Calculated properties

Formula  Space group  System  Theory  Remark  Result  experiment
TaMoSe₄  -  sheet, on the lattice of TaMoS4  RPBE  -  work function 5.4 eV  -
AlNb3  R-3m  -  MACE-MPA-0 (machine-learned potential)  -  c44 47.87 GPa; νH 0.357; longitudinal wave velocity of the polycrystalline aggregate 5.891 km/s; polycrystalline transverse sound velocity 2.776 km/s; Debye temperature derived from elastic moduli 357.5 K  AlNb3 (Pm-3n): longitudinal speed of sound = 5.76 km/s (polycrystal, 300 K), Debye temperature = 290 K
Zn₂SSe  P4̄m2, #115  -  PBE+D4  -  V/N 21 A^3/atom  -
BaSrTi₂O₆  Pm, #6  at 4 GPa  PBE  -  V/N 12 A^3/atom  -
Rb₂Cs₂Se₃S₃  Cm, #8  -  PBE+D3(BJ)  -  electron effective mass m* 0.61 m₀  -
δ3-MoN  -  +1.6% biaxial strain in the (0001) plane  r2SCAN  -  lattice parameter a 5.841 Å; c-axis lattice parameter 5.585 Å; ρ_calc 8.851 g cm⁻³; ⟨dNN⟩ 2.150 Å; distance from molybdenum to the closest atom in its first coordination shell 2.139 Å; maximum distance from Mo to its first-shell neighbors 2.236 Å  unstrained MoN (hexagonal): density = 9.18 g/cm³ (theoretical (full) density); unstrained MoN (hexagonal, N superlattice, P63mc): a = 5.725, c = 5.608 Å
BeCl₂  P3̄m1, #164  -  CHGNet 0.3.0+D3(BJ) (machine-learned potential)  -  ΔE (vs. Ibam phase) 168.8 meV per atom  -
cuprite-type Ag₂O  -  -  PBEsol  -  wavenumber of the lowest-lying optical phonon at the Brillouin zone centre (negative if imaginary) 43.66 cm^-1  -
Ga₅As₃Sb₂  R3m, #160  -0.5% biaxial strain in the (0001) plane  PBE  -  energy relative to the unstrained structure 0.574 meV per atom; mean in-plane normal stress in the tension-positive convention -0.613 GPa  -
ZrHfSiO₆  P2, #3  -  PBEsol  -  lattice parameter a 5.700 Å; lattice parameter b 6.385 Å; c-axis lattice parameter 5.733 Å; ρ_calc 3.513 g cm⁻³; ⟨dNN⟩ 1.767 Å; interaxial angle β in the conventional cell 116.9 °  -
CaPtCdSn  Amm2  -  PBEsol  doubtful: the k-mesh, or the interpolation on it, may be too coarse  density of states within about 0.2 eV of the Fermi energy 0.336 states/eV per atom  -
HfSiO₄  I4̄m2, #119  +1.5% biaxial strain in the (001) plane, other dimensions held  LDA  -  ⟨dNN⟩ 1.834 Å; distance from silicon to the closest atom in its first coordination shell 1.742 Å; maximum distance from Si to its first-shell neighbors 1.892 Å  -
2H-SnS2  P-3m1  -  GW (G0W0 from PBE)  -  computed bandgap energy 2.0 eV  band gap = 2.17 eV
SrCaHf₂O₆  P4/mmm, #123  -  PBEsol  -  V/N 14 A^3/atom  -
In₃PAsSb  P3m1, #156  -  r2SCAN  doubtful: it includes the strain energy of another functional's geometry  enthalpy of formation -0.3 eV/atom  -
Na2O  Fm-3m  -2.4% uniaxial strain along [111]  GW (G0W0 from PBE)  -  computed minimum vertical band gap 3.491 eV  -
pyrochlore Bi₂Sn₂O₇  Fd3̄m, #227  at 3 GPa  SevenNet-0 (machine-learned potential)  -  V/N 14 A^3/atom  -
WTiO₄  P4̄2₁m, #113  +4.5% biaxial strain in the (001) plane  MS2  doubtful: the average over energy may be far from the value at the Fermi level itself, and can even change the other way  density of states within about 0.4 eV of the Fermi energy 0.407 states/eV per atom  -
pentlandite Co₉S₈  -  -  PET-OMat-S (machine-learned potential)  -  V/N 14 A^3/atom  volume = 14.39 Å³/atom (diffraction)
Al₃PAs₂  Imm2, #44  -  HSE06  -  computed bandgap energy 2.1 eV  -
PbZn₃S₄  R3m, #160  -  PBEsol  -  electron effective mass m* 0.63 m₀  -
HfZrTi₂O₈  Pmm2, #25  -  PBEsol  without LO-TO splitting  highest-frequency Γ mode without LO–TO splitting 685 cm^-1  -
LiGaS₂  P2₁, #4  -  PET-OMAD-S+D3(BJ) (machine-learned potential)  -  V/N 19 A^3/atom  LiGaS2 (Pna21): volume = 20.01 Å³/atom (diffraction)
Sn₂Re₂S₇Se  P3m1, #156  -1% biaxial strain in the (0001) plane  PBE+D3(BJ)  -  lattice parameter a 3.402 Å; c-axis lattice parameter 23.56 Å; ρ_calc 6.421 g cm⁻³; ⟨dNN⟩ 2.495 Å; distance from selenium to the closest atom in its first coordination shell 2.524 Å; maximum distance from Se to its first-shell neighbors 2.524 Å  -
ZrSiO₄  F4̄3m, #216  -  AM05  -  V/N 24 A^3/atom  ZrSiO4 (I41/amd): volume = 10.95 Å³/atom (diffraction)
CdI2-type MgI₂  P3̄m1, #164  +2.25% shear strain between [1-100] and [11-20]  PBE+D3(BJ)+SOC  -  computed minimum vertical band gap 3.581 eV  -
Sr₃Ru₂SnO₉  Cmmm, #65  +0.75% biaxial strain in the (001) plane  PBE  -  V/N 13 A^3/atom  -
LaNbO₄  P4̄m2, #115  -  r2SCAN  -  ρ_calc 6.493 g cm⁻³; ⟨dNN⟩ 2.154 Å; lattice parameter a 3.619 Å; c-axis lattice parameter 5.776 Å; avg. NN distance at the La site (4 neighbors) 2.286 Å  LaNbO4 (monoclinic, C2/c): density = 5.906 g/cm³ (powder, X-ray density, XRD unit cell)
Mg₂PdZn  P4/mmm, #123  -  revTPSS  -  density of states within about 0.2 eV of the Fermi energy 0.300 states/eV per atom  -
rock-salt TiN  Fm-3m  -2% uniaxial strain along [001]  GFN1-xTB (tight binding)  -  V/N 9 A^3/atom  unstrained TiN (Fm-3m): volume = 9.51 Å³/atom (diffraction)
IrPt  Cmmm, #65  -  SevenNet-l3i5 (machine-learned potential)  -  V/N 15 A^3/atom  -
TiMoSe₂S₂  P6̄m2, #187  -  PBE  -  density of states within about 0.2 eV of the Fermi energy 0.207 states/eV per atom  -